At the GGA-PBEsol level, tetragonal Mn6 N2 Pt1 Ru1 (space group P4/mmm) (remark: doubtful) shows a density of states within about 0.2 eV of the Fermi energy of 0.905 states/eV per atom, a spin polarization near the Fermi level of 28.27 % and a largest local magnetic moment (spin contribution) of 3.090 μB.
At the WC level, orthorhombic Ba1 Hf3 O9 Sr2 (space group Cmmm) (on the lattice of BaSr2Ti3O9) shows a CBM effective mass of 0.41 m_e.
Measurements on unstrained MgSiO3 (R-3) find a highest zone-centre phonon of 802 cm⁻¹ (powder, 293 K, Raman spectroscopy). According to rigid-ion Morse (force field), LiNbO3-type MgSiO3 (-2.4% uniaxial strain along [1-100]) (remark: without LO-TO splitting) has a top zone-centre optical mode of 957 1/cm.
According to SCAN, orthorhombic Co1 Cu3 Ni2 (space group Pmmm) (-3% uniaxial strain along [010]) has a magnetic moment per atom of 0.48 Bohr magnetons per atom.
At the GGA-PBEsol level, orthorhombic Cd1 Hg1 S1 Se1 (space group Pmm2) shows an E_form of -0.41 eV atom⁻¹.
At the GGA-PBE level, monoclinic Ge4 Hf1 O8 Sn1 (space group P2/m) (remark: doubtful) shows a directionally averaged hole effective mass (harmonic mean) of 0.946 m_e.
According to r²SCAN, orthorhombic Al4 As1 P2 Sb1 (space group Pmm2) (+0.5% uniaxial strain along [100]) has a computed lowest direct bandgap of 1.088 eV.
According to GGA-PBEsol, Ga2InAsSb2 (space group I-4m2) (+1.5% shear strain between [001] and [110]) (remark: doubtful) has an energy difference ΔE with respect to the unstrained lattice of 0.447 meV atom⁻¹.
At the LAK level, rhombohedral Bi1 Cd2 O6 Ta1 (space group R-3) (-3% biaxial strain in the (0001) plane) (remark: doubtful) shows a directionally averaged hole effective mass (harmonic mean) of 0.685 m_e.
According to mBJ, perovskite KNiF3 (-1.2% uniaxial strain along [110]) (remark: doubtful) has a directionally averaged hole effective mass (harmonic mean) of 8.820 m_e.
At the GGA-PBEsol level, monoclinic Ga2 In1 P3 (space group Cm) (+0.75% uniaxial strain along [100]) shows a cell volume per atom of 21.8 Å³/atom.
In the lab, Mg1 N2 Si1 (Pna21) shows a smallest direct gap of 6.35 eV (film, optical transmittance). At the GGA-PBE level, rhombohedral Mg1 N2 Si1 (space group R3m) shows a computed lowest direct bandgap of 1.777 eV.
According to r²SCAN, NbSiC2 (space group P63mc) has a cell volume per atom of 12.3 Å³/atom.
According to GGA-PBE, rhombohedral Mg1 O6 Si2 Zn1 (space group R3) has a cell volume per atom of 9.2 Å³/atom.
According to mBJ, orthorhombic Hf1 N1 O2 Y1 (space group Pmma) has a computed band-gap energy of 1.83 eV.
At the GGA-PBE level, orthorhombic ordered Hf0.25Zr0.75O2 (space group Amm2) shows a CBM effective mass of 0.83 m_e.
At the PET-OMat-S+D3(BJ) (machine-learned potential) level, YGdO3 (space group P3m1) (-2% uniaxial strain along [1-100]) shows an energy difference ΔE with respect to the unstrained lattice of 1.499 meV atom⁻¹ and a uniaxial stress (tension positive) of -1.845 GPa.
According to WC, tetragonal Cd1 Hg1 Se1 Te1 (space group I-4m2) (remark: doubtful: it includes the strain energy of another functional's geometry) has an energy relative to the Pmm2 ordering of -1.328 meV atom⁻¹.
According to GGA-PBEsol, Lu2C2O7 (space group C2/m) has a lowest optical phonon frequency at Γ (imaginary shown as negative) of -328.3 1/cm.
According to GGA-PBEsol, SrPbHf2O6 (space group Pmm2) has a CBM effective mass of 0.67 m_e.
In the lab, Lu (P63/mmc) shows a volume of 29.50 Å³/atom (diffraction). At the TPSS level, Lu (space group P63/mmc) shows a cell volume per atom of 22.4 Å³/atom.
At the TPSS level, WMoO6 (space group P4/n) (+0.5% biaxial strain in the (001) plane) shows a cell volume per atom of 14.2 Å³/atom.
According to LDA, monoclinic Co1 Ni1 Si4 Zr2 (space group Pm) (+0.75% biaxial strain in the (001) plane) has a density of states within about 0.2 eV of the Fermi energy of 0.349 states/eV per atom.
According to rev-vdW-DF2, ScGe2BiSe5 (space group P3m1) has a cell volume per atom of 25.1 Å³/atom.